First-principles data

crystal & symmetry & system & expt. & functional & result \\
\hline
ReMoS$_{2}$Te$_{2}$ & Imm2 & - & - & PBE & D(E) averaged from about 0.4 eV below to about 0.4 eV above E$_{F}$ 0.411 states/eV per atom \\
NbTiSiGe & Cm & neutral vacant Ge site, 32-atom simulation cell & - & r2SCAN & D(E) averaged from about 0.4 eV below to about 0.4 eV above E$_{F}$ 0.524 states/eV per atom \\
NbSn2 & Fddd & Sb substituting for Sn (site 2 of 2), 4.17% Sb & - & PBEsol & D(E) averaged from about 0.4 eV below to about 0.4 eV above E$_{F}$ 0.524 states/eV per atom \\
monoclinic tantalum(IV) telluride & C2/m & (0 1 0) surface, 7.2 Å thick film & - & PBE & D(E) averaged from about 0.4 eV below to about 0.4 eV above E$_{F}$ 0.502 states/eV per atom \\
GeSi4C4Sn & Cm & neutral Si vacancy (site 3 of 4), 30-atom cell & - & PBEsol & D(E) averaged from about 0.4 eV below to about 0.4 eV above E$_{F}$ 0.110 states/eV per atom \\
WMo3N4 & Cm & - & - & r2SCAN+SOC & D(E) averaged from about 0.4 eV below to about 0.4 eV above E$_{F}$ 0.355 states/eV per atom \\
CsCl-type ruthenium monoaluminide & - & - & - & revTPSS & D(E) averaged from about 0.4 eV below to about 0.4 eV above E$_{F}$ 0.749 states/eV per atom \\
cubic Heusler Mn$_{3}$Ge & Fm$\bar{3}$m & - & Mn3Ge (P63/mmc): ordered moment 2.2 μB (for Mn, give or take 0.1, at 10 K, by polarised neutron diffraction, on a single crystal) & r2SCAN & D(E) averaged from about 0.4 eV below to about 0.4 eV above E$_{F}$ 0.844 states/eV per atom; spin polarization near the Fermi level -48.14 %; maximum site-projected spin moment 3.559 Bohr magnetons \\